{"compound": "MnCoPt₂", "space_group": "#47", "system": "-1.2% uniaxial deformation along [100]", "method": "PBEsol", "cell volume per atom [Å³/atom]": 13.2}
{"compound": "TiCo₂Al₂", "space_group": "#107", "system": "+1% uniaxial deformation along [100]", "method": "PBE", "average DOS within approximately ±0.2 eV of the Fermi level [states/eV per atom]": 0.732}
{"compound": "AlGa₂N₃", "space_group": "#44", "system": "at 8 GPa", "method": "r2SCAN", "Debye temperature ΘD from the average sound velocity [K]": 704.1}
{"compound": "Ti₂CdSi", "space_group": "#123", "method": "PBE", "average DOS within approximately ±0.4 eV of the Fermi level [states/eV per atom]": 0.762}
{"compound": "Au₄InGe", "space_group": "#146", "method": "r2SCAN", "ρ [g/cm3]": 14.04, "mean distance to the closest neighbouring atom [Å]": 2.731, "unit cell dimension a [Å]": 5.463, "c-axis length [Å]": 13.39, "average nearest-neighbor distance at the 16-coordinate Ge site [Å]": 3.258}
{"compound": "CdZn₃S₂Se₂", "space_group": "#160", "system": "+2.4% biaxial (11-20) strain at constant perpendicular cell length", "method": "r2SCAN", "lowest ω_opt(Γ) (< 0 if imaginary) [cm-1]": 40.47, "direction-averaged optical dielectric constant": 6.019, "polarization-averaged long-wavelength refractive index": 2.453}
{"compound": "Mn₃SnN", "space_group": "#221", "method": "PET-OMat-S (machine-learned potential)", "cell volume per atom [Å³/atom]": 12.3}
{"compound": "Mg₂PdZn", "space_group": "#123", "method": "PBEsol", "cell volume per atom [Å³/atom]": 16.3}
{"compound": "HfO2", "space_group": "Pca21", "system": "-0.75% biaxial strain in the (001) plane", "method": "PBEsol", "maximum first-shell bond length around oxygen [Å]": 2.212, "lattice strain perpendicular to the (001) planes [%]": 0.520}
{"compound": "ScTiN₂", "space_group": "#99", "method": "LAK", "remark": "doubtful: it includes the strain energy of another functional's geometry", "E_form [eV per atom]": -1.94}
{"compound": "Ta₃Mo₂C₅", "space_group": "#71", "method": "PBE", "unit cell dimension a [Å]": 3.123, "lattice constant b [Å]": 4.437, "c-axis length [Å]": 15.73, "ρ [g/cm3]": 12.10, "mean distance to the closest neighbouring atom [Å]": 2.211, "shortest Ta–neighbor distance in the first coordination shell [Å]": 2.208}
{"compound": "InAl₃O₆", "space_group": "#146", "system": "+1.5% (10-10) biaxial strain", "method": "PBEsol", "remark": "doubtful", "orientationally averaged effective hole mass (harmonic average) [m₀]": 2.048}
{"compound": "NbAs₂ (niobium diarsenide)", "space_group": "#12", "system": "C2 starting geometry", "method": "AM05", "cell volume per atom [Å³/atom]": 17.8, "experiment": "volume 18.01 Å³/atom (295 K, diffraction)"}
{"compound": "Co₂Ni₂Pd", "space_group": "#166", "method": "PET-OMat-S (machine-learned potential)", "G_VRH [GPa]": 88.56, "modulus of elasticity (Hill average) [GPa]": 227.6, "second-order elastic constant C11 [GPa]": 324.0, "second-order elastic constant C12 [GPa]": 126.1, "second-order elastic constant C13 [GPa]": 88.21, "second-order elastic constant C33 [GPa]": 334.9}
{"compound": "Ta3Ru2", "space_group": "P4/mmm", "system": "at 1.5 GPa", "method": "PBEsol", "relative change in volume ΔV/V0 [%]": -0.561}
{"compound": "Ni₂InSn", "space_group": "#225", "system": "+2% (001) biaxial strain", "method": "PBE", "average DOS within approximately ±0.2 eV of the Fermi level [states/eV per atom]": 0.348, "avg. Fermi velocity vF [10⁵ m/s]": 7.455, "elastic strain energy [meV per atom]": 3.929, "average in-plane stress (tensile positive) [GPa]": 2.208}
{"compound": "HfSiSe (hafnium silicon selenide)", "space_group": "#129", "system": "-1% (001) biaxial strain", "method": "r2SCAN", "remark": "without LO-TO splitting", "ω_max(Γ) [cm-1]": 334}
{"compound": "AgBP2S6", "system": "sheet, +1.5% biaxial strain in its plane", "method": "PBEsol", "orientationally averaged effective hole mass (harmonic average) [m₀]": 0.923}
{"compound": "Pd3Sb", "space_group": "I-4", "method": "LDA", "cell volume per atom [Å³/atom]": 16.2}
{"compound": "LuTbFe₄", "space_group": "#216", "method": "PBE", "magnetization M [μB/atom]": 0.11}
{"compound": "Mo₄SSeTe₆", "space_group": "#156", "system": "+1.6% biaxial (0001) strain at constant perpendicular cell length", "method": "r2SCAN+rVV10", "mean distance to the closest neighbouring atom [Å]": 2.657, "shortest S–neighbor distance in the first coordination shell [Å]": 2.476, "maximum first-shell bond length around sulfur [Å]": 2.476}
{"compound": "CoPt₃Ge₂Si₂", "space_group": "#6", "method": "PBEsol", "average DOS within approximately ±0.2 eV of the Fermi level [states/eV per atom]": 0.293}
{"compound": "HfZr₂NbO₈", "space_group": "#115", "method": "MACE-MPA-0 (machine-learned potential)", "lowest ω_opt(Γ) (< 0 if imaginary) [cm-1]": -70.96}
{"compound": "ScGe₂NbO₆", "space_group": "#38", "method": "RPBE", "conduction-band effective mass [m₀]": 1.13}
{"compound": "Hf₃Ta₃C₄", "space_group": "#156", "method": "r2SCAN", "cell volume per atom [Å³/atom]": 14.2}
{"compound": "Pb2STe", "space_group": "P4/mmm", "method": "r2SCAN", "E_form [eV per atom]": -0.50}
{"compound": "NiCuAl₂", "space_group": "#44", "system": "+0.5% uniaxial deformation along [001]", "method": "PBEsol", "maximum first-shell bond length around nickel [Å]": 2.803}
{"compound": "rock-salt TaC", "space_group": "Fm-3m", "method": "LDA", "average DOS within approximately ±0.2 eV of the Fermi level [states/eV per atom]": 0.304, "avg. Fermi velocity vF [10⁵ m/s]": 9.806, "G_VRH [GPa]": 245.3, "modulus of elasticity (Hill average) [GPa]": 601.5, "second-order elastic constant C11 [GPa]": 828.8, "second-order elastic constant C12 [GPa]": 134.2, "experiment": "shear modulus 220 GPa (B1, 300 K), Young's modulus 560 GPa, C11 595 GPa (B1, single crystal, ultrasonics), C12 150 GPa (B1, single crystal, neutron data)"}
{"compound": "CsLiMoO4", "space_group": "F-43m", "method": "PET-MAD-S 1.6 (machine-learned potential)", "cell volume per atom [Å³/atom]": 21.1}
{"compound": "orthorhombic iron tetraboride", "system": "at 5 GPa", "method": "r2SCAN", "average DOS within approximately ±0.2 eV of the Fermi level [states/eV per atom]": 0.301}
{"compound": "CdZnAl₄O₈", "space_group": "#216", "system": "at 20 GPa", "method": "mBJ", "conduction-band effective mass [m₀]": 0.43}
{"compound": "VTaO₄", "space_group": "#36", "method": "PBE", "remark": "not the ground state", "conduction-band effective mass [m₀]": 1.54}